DFT results

optB86b-vdW predicts that LiCaAlF6 in P-31c has a heat of formation of -3.73 eV atom⁻¹.

PBE+D3 gives orthorhombic barium disilicate a heat of formation of -2.98 eV atom⁻¹. In the lab, BaSi2O5 (Pnma) shows a formation enthalpy of -609 kcal/mol (298 K).

r²SCAN+D3 gives tetragonal lanthanum carbide in I4/mmm a heat of formation of -0.32 eV atom⁻¹. In the lab, it shows a formation enthalpy of -0.246 eV/atom (298 K).

DFT-HSE06 predicts that orthorhombic molybdenum(II) iodide in Cmce (remark: it relaxed far from the starting structure) has a heat of formation of -0.51 eV atom⁻¹. In the lab, MoI2 (Cmce) shows a formation enthalpy of -105 kJ/mol.

r²SCAN0 predicts that fluorite-type AuIn<sub>2</sub> has a heat of formation of -0.34 eV atom⁻¹. When it is measured, the formation enthalpy is -18 kcal/mol, or -0.26 eV/atom (298.15 K).

DFT-r2SCAN gives PbBi2S4 in Pnma a heat of formation of -0.50 eV atom⁻¹.

r²SCAN+rVV10 gives cubic Laves phase Fe<sub>2</sub>Gd a heat of formation of -0.01 eV atom⁻¹. When it is measured, the formation enthalpy is -35 kJ/mol (at 298 K, by solution calorimetry).

revPBE+D3 predicts that RTP (RTP) has a heat of formation of -2.54 eV atom⁻¹.

r²SCANh predicts that K2CuGa3Se6 in C2/c has a heat of formation of -1.00 eV atom⁻¹.

DFT (LDA) gives hexagonal B<sub>2</sub>Co<sub>3</sub>Y in P6/mmm a heat of formation of -0.60 eV atom⁻¹.

DFT-r2SCAN predicts that orthorhombic BaCuO<sub>5</sub>Yb<sub>2</sub> in Pnma has a heat of formation of -2.76 eV atom⁻¹.

optB88-vdW gives monoclinic ClInS<sub>4</sub>Sb<sub>2</sub> in C2/m a heat of formation of -0.57 eV atom⁻¹.

MACE-MPA-0 (a learned potential that was trained on PBE), at its own relaxed structure and not DFT's predicts that tetragonal Ge<sub>3</sub>Ta<sub>5</sub> in I4/mcm has a heat of formation of -0.36 eV atom⁻¹.

OFR2 gives cubic cadmium difluoride a heat of formation of -2.23 eV atom⁻¹. As measured, CdF2 (Fm-3m) has a formation enthalpy of -700.4 kJ/mol (C1 (fluorite), 298.15 K).

DFT (LDA) predicts that 1T-hafnium(IV) telluride in P-3m1 has a heat of formation of -0.81 eV atom⁻¹.

DFT-r2SCAN predicts that Fe2B2O5 in P-1 has a heat of formation of -2.00 eV atom⁻¹.